WO3 [P-3] by HSE06 => volume 14.2 A^3/atom [experimental value: WO3 (P21/c): volume = 13.24 Å³/atom (diffraction)]
Mg7Ga3 [P63mc] by r2SCAN => E_form -0.09 eV/atom
Cu2GeTe3 [Pm] by r2SCAN+rVV10 => volume 25.8 A^3/atom
AgInSi2AsP3 [P1], temperature: 300, grain: 50 by HSE06 => lattice thermal conductivity (LTC) along the highest-LTC direction, HSE06-BTE, 300 K 10.63 W/mK, orientation-averaged phonon thermal conductivity at 300 K excluding phonon-isotope scattering (BTE with the HSE06 hybrid functional) 10.02 W/mK, 4ph share of the total scattering rate of heat-carrying phonons at 300 K (HSE06 phonon BTE) 9.2 %, Λ at κ_cum/κL = 0.5 (HSE06 phonon BTE, 300 K) 315.1 nm, lattice thermal conductivity κa at 300 K (Boltzmann transport, HSE06 hybrid functional) 10.14 W/mK, b-axis lattice thermal conductivity at 300 K (HSE06, phonon BTE) 10.61 W/mK
BaCdGeS4 [Fdd2] by r2SCAN+rVV10 => hydrostatic charge constant (dh) 2.7 pC/N, minimum principal piezoelectric strain coefficient for a field along the polar axis -1.3 pC/N, largest shear component of the piezoelectric tensor dij 10.4 pC/N, max. thickness-shear k² 2.4 %
Cs8Ta6O19 [I4/m], (001) facet by r2SCAN => γ_surf 0.33 J/m²
KIn3Se4 [I422] by r2SCAN+rVV10 => shear modulus of elasticity 16 GPa, Young's modulus (Y) 41 GPa
NaInSb2 [P-421m], temperature: 600, bands: hse06, carriers: holes, doping: 19 by strained cells' stresses (r2SCAN+rVV10) => longitudinal modulus used as AMSET input 41 GPa